Calculated properties

ZrTi2Si2 (No. 127) by r2SCAN → density of states N(E) averaged over approximately EF ± 0.4 eV 0.691 states/eV per atom, energy relative to the composition-weighted average of Ti3Si2 and Zr3Si2 in their P4/mbm forms 64.40 meV/atom
RbMgCl3 (No. 194), neutral rubidium vacancy (VRb) (site 2 of 2), supercell of 40 atoms by r2SCAN (remark: doubtful: the moment doesn't fit the electron count, so bands are partly filled on this k-mesh) → net spin magnetic moment per cell 0.865 Bohr magnetons, maximum local spin moment 0.171 Bohr magnetons
Ti3Ir2Sn3 (No. 189), niobium atom occupying a titanium lattice site (NbTi), substituted fraction x = 1/9 by r2SCAN → substitution energy E_sub 0.70 eV
MoGeO4 (No. 109) by r2SCAN+rVV10 → density of states N(E) averaged over approximately EF ± 0.4 eV 0.149 states/eV per atom, DOS spin polarization near EF 95.20 %, maximum local spin moment 1.272 Bohr magnetons
cubic CaSiO3 perovskite (Pm-3m), Sr substituting for Ca, 7.14% Sr by HSE06 → cell parameter a 3.573 Å, ⟨dNN⟩ (dopant site, 12-fold coordination) 2.555 Å, relative change in mean atomic volume 0.506 %
MoPt3 (No. 139) by HSE06 → density of states N(E) averaged over approximately EF ± 0.2 eV 0.527 states/eV per atom, mean magnitude of the group velocity on the Fermi surface 5.897 10⁵ m/s
AgNO3 (No. 18) by PBEsol → V/N 12.8 Å³ per atom; vs measured: AgNO3 (Pbca): volume = 12.97 Å³/atom (diffraction)
Zr2In3 (No. 83) by AM05 (remark: doubtful: it includes the strain energy of another functional's geometry) → formation enthalpy -0.36 eV per atom
Cs6AlSb3 (P21/m) by HSE06 → formation enthalpy -0.50 eV per atom
tetragonal YOCl (No. 129), neutral chlorine vacancy (VCl), supercell of 24 atoms by PBEsol → net spin magnetic moment per cell 1 Bohr magnetons, maximum local spin moment 0.068 Bohr magnetons
ScIrAl2, thin film exposing the (001) face, ~14 Å thick, indexed on the ordered crystal's axes, outermost Al replaced by Si by HLE17 → calculated energy band gap 0.00 eV
ordered AgTe0.25Se0.25S1.5 (No. 1) by HSE06 → formation enthalpy -0.05 eV per atom
Sr2CaZn9 (No. 12) by PBEsol (remark: doubtful: it relaxed to a cell whose proportions differ from the given one's by over 8%) → bulk modulus 54 GPa
YbVO4 (No. 141) by PBEsol (remark: doubtful) → net spin moment 0.17 Bohr magnetons per atom
GdTlTe2 (No. 166), (11-20) facet, 8.8 Å thick by mBEEF → EA 3.79 eV
Ba2MgAu (P4/mmm), (110) surface, 8.5 Å film by r2SCAN → workfunction 2.38 eV
AgCu2BiF8 (No. 82), neutral silver-on-copper antisite (AgCu) (site 2 of 2), relative to the pure elements, supercell of 24 atoms by LDA (remark: doubtful: it includes the strain energy of another functional's geometry) → E_form 0.28 eV
MgMnP (P4/nmm), (100) surface, 9.3 Å film by PBEsol+DMFT → calculated energy band gap 0.00 eV
NiAg2Cu4 (No. 160) by r2SCAN → formation enthalpy 0.15 eV per atom
TiNb3C2As2 (No. 156) by r2SCAN+rVV10 (remark: doubtful: it includes the strain energy of another functional's geometry) → formation enthalpy -0.89 eV per atom
ZrZn2Sb (No. 119) by r2SCAN-L (remark: doubtful: it includes the strain energy of another functional's geometry) → formation enthalpy -0.31 eV per atom
Mg2Zn5O7 (No. 44), copper atom occupying a zinc lattice site (CuZn) (site 1 of 3), substituted fraction x = 1/10 by WC → calculated energy gap between occupied and unoccupied states 0.000 eV
CaCuBi (No. 216), (110) facet, 4.7 Å thick by PBEsol → surface energy per unit area 0.77 J/m²
Ag2Rh2Pt5 (No. 44) by PBEsol → density of states N(E) averaged over approximately EF ± 0.4 eV 1.456 states/eV per atom, isotropic shear modulus μ (Hill approximation) 78.24 GPa, Young's modulus (Voigt–Reuss–Hill average) 211.6 GPa, highest Γ-point phonon frequency of the simulation cell 202.8 cm^-1, energy relative to the composition-weighted average of Rh4Pt5 and Ag4Pt5 in their I4/mmm forms 80.66 meV/atom, VRH Poisson's ratio 0.352